First-principles data

## CaC<sub>2</sub>N<sub>2</sub>Se<sub>2</sub> (C2/c), +2.4% [010] uniaxial strain
optPBE-vdW results
volume: 19.4 Å³/atom

## ZnBeSe<sub>2</sub> (Pna2<sub>1</sub>), pressurized to 6 GPa
MACE-MPA-0 (machine-learned potential) results
volume: 19.1 Å³/atom

## Sn<sub>2</sub>InPd<sub>3</sub> (Cmmm)
hybrid DFT (HSE06) results
volume: 20.3 Å³/atom

## SnNiCu<sub>2</sub> (P4/mmm)
MS-B86bl results
volume: 13.4 Å³/atom
experimental value: SnNiCu2 (Fm-3m): volume = 13.26 Å³/atom (diffraction)

## SnAgScS<sub>3</sub> (Cmc2<sub>1</sub>)
r2SCAN+rVV10 results
volume: 22.0 Å³/atom

## Zr2TiCo6Ge3 (Immm)
DFT (PBEsol) results
volume: 13.0 Å³/atom

## Al<sub>2</sub>MnTe<sub>4</sub> (I-42m)
PET-OMat-S (machine-learned potential) results
volume: 32.2 Å³/atom

## Ga<sub>2</sub>In<sub>5</sub>P<sub>5</sub>As<sub>2</sub> (R3m), (0001) in-plane biaxial strain of +0.75%
r2SCAN+D3(BJ)-ATM results
volume: 24.9 Å³/atom